DFT results

compound; symmetry; system; method; result; observed
CuAl8; I4/mmm; on the lattice of NbAl8; MS0; average DOS within approximately ±0.2 eV of the Fermi level 0.334 states/eV per atom; -
TaNbTi4Mo2; P-4m2; -; OFR2; average DOS within approximately ±0.2 eV of the Fermi level 1.854 states/eV per atom; -
ZrSc5AlAs2; Amm2; -; OFR2; average DOS within approximately ±0.2 eV of the Fermi level 1.137 states/eV per atom; -
Ta3Nb2C5; Immm; +2.25% biaxial strain in the (010) plane; hybrid DFT (HSE06); average DOS within approximately ±0.2 eV of the Fermi level 0.298 states/eV per atom; -
Hf3Ta3Si4; Amm2; +2% uniaxial strain along [100]; OFR2; average DOS within approximately ±0.2 eV of the Fermi level 0.301 states/eV per atom; -
Heusler MnCo2Ge; -; +1.6% biaxial strain in the (001) plane, other dimensions held; hybrid DFT (HSE06); "average DOS within approximately ±0.2 eV of the Fermi level 0.516 states/eV per atom; spin polarisation near the Fermi level -38.59 %; largest local magnetic moment (spin contribution) 3.691 Bohr magnetons"; unstrained MnCo2Ge (Fm-3m): ordered moment = 3.25 μB (for Mn, XMCD)
AgRh7; R-3m; -; DFT-PBEsol; average DOS within approximately ±0.2 eV of the Fermi level 1.217 states/eV per atom; -
Nb5W2; R-3m; -; hybrid DFT (HSE06); average DOS within approximately ±0.2 eV of the Fermi level 0.819 states/eV per atom; -
In2Zr2Se3S3; Pm; +3% biaxial strain in the (001) plane; DFT (LDA); average DOS within approximately ±0.2 eV of the Fermi level 0.657 states/eV per atom; -
CsInCuSe2; Cmme; -; hybrid DFT (HSE06); average DOS within approximately ±0.2 eV of the Fermi level 0.444 states/eV per atom; -
TiAl4; I4/m; -; mBEEF; average DOS within approximately ±0.2 eV of the Fermi level 0.605 states/eV per atom; -
Sc6LuGaO; F-43m; -; DFT-PBEsol; average DOS within approximately ±0.2 eV of the Fermi level 0.899 states/eV per atom; -